{"compound": "HfMoCN", "space_group": "P3m1", "system": "-1.2% biaxial strain in the (0001) plane", "method": "PBEsol", "density of states within about 0.2 eV of the Fermi level [states/eV per atom]": 0.701, "mean Fermi velocity [10⁵ m/s]": 3.226, "energy relative to the unstrained cell [meV/atom]": 3.606, "mean in-plane stress, positive in tension [GPa]": -4.419}
{"compound": "ordered Sn0.75Ge0.25", "space_group": "P-4m2, tetragonal", "method": "GFN1-xTB (tight binding)", "lowest optical phonon at the zone centre (negative if imaginary) [cm⁻¹]": 19.35}
{"compound": "CuSe", "space_group": "Cmcm, orthorhombic", "system": "(001) in-plane biaxial strain of +0.8%", "method": "PBEsol", "volume [Å³/atom]": 19.2, "measured": "unstrained CuSe (P63/mmc): volume = 19.31 Å³/atom (diffraction)"}
{"compound": "CeLaSb2Te2", "space_group": "P4mm, tetragonal", "system": "-1.5% strain along the [100] axis, no transverse cell relaxation", "method": "PBEsol", "largest spin moment on one atom [μB]": 0.570, "energy relative to the unstrained cell [meV/atom]": 2.300, "uniaxial stress, positive in tension [GPa]": -1.690}
{"compound": "Au2Sc", "space_group": "I4/mmm, tetragonal", "method": "AM05", "density of states within about 0.2 eV of the Fermi level [states/eV per atom]": 0.354, "mean Fermi velocity [10⁵ m/s]": 5.728}
{"compound": "CoIr", "space_group": "R-3m, rhombohedral", "system": "+1.6% strain along the [11-20] axis, no transverse cell relaxation", "method": "PBE", "remark": "not the ground state", "net magnetic moment [μB/atom]": 0.88}
{"compound": "Li3Ag3PAs", "space_group": "P3m1", "system": "+1% uniaxial strain along [0001], other dimensions held", "method": "PBEsol", "density of states within about 0.2 eV of the Fermi level [states/eV per atom]": 0.050, "energy relative to the unstrained cell [meV/atom]": 0.568, "uniaxial stress, positive in tension [GPa]": 1.099}
{"compound": "ordered Mg0.75Cd0.25S", "space_group": "P-43m, cubic", "system": "(111) in-plane biaxial strain of -4.5%", "method": "SevenNet-l3i5 (machine-learned potential)", "volume [Å³/atom]": 22.5}
{"compound": "W2HfSi6", "space_group": "C2/m", "system": "on the lattice of W2MoSi6", "method": "PBE", "mean distance to the nearest neighbour [Å]": 2.588, "mean distance from the Hf site to its 10 nearest neighbours [Å]": 2.680}
{"compound": "CuMgO2", "space_group": "P-6m2, hexagonal", "method": "PBEsol", "density [g/cm³]": 4.609, "mean distance to the nearest neighbour [Å]": 2.015, "lattice constant a [Å]": 3.490, "lattice constant c [Å]": 4.095, "mean distance from the Cu site to its 5 nearest neighbours [Å]": 2.028}
{"compound": "N2NbTi", "space_group": "P4/mmm, tetragonal", "method": "PBEsol", "formation energy [eV/atom]": -1.58}
{"compound": "Mn2Ni3Pt3", "space_group": "P4mm, tetragonal", "method": "PBEsol", "lattice constant a [Å]": 3.755, "lattice constant c [Å]": 7.236, "density [g/cm³]": 14.18, "mean distance to the nearest neighbour [Å]": 2.537, "shortest distance from Mn to its first shell of neighbours [Å]": 2.474, "longest distance from Mn to its first shell of neighbours [Å]": 2.756}
{"compound": "Ni3Cu3Sn2", "space_group": "R-3m", "system": "at 8 GPa", "method": "PBE", "volume [Å³/atom]": 13.0}
{"compound": "CaHfO2S", "space_group": "P4/mmm, tetragonal", "system": "at a pressure of 3 GPa", "method": "GW (G0W0 from PBE)", "calculated smallest direct gap [eV]": 4.251}
{"compound": "3C-SiC", "space_group": "F-43m", "system": "-0.5% biaxial strain in the (001) plane", "method": "PBE", "static dielectric constant": 10.3, "measured": "unstrained SiC (3C, F-43m): static permittivity = 9.7 (300 K)"}
{"compound": "AlLaO3", "space_group": "Cm, monoclinic", "method": "PBE", "mean distance from the La site to its first shell of neighbours [Å]": 2.444}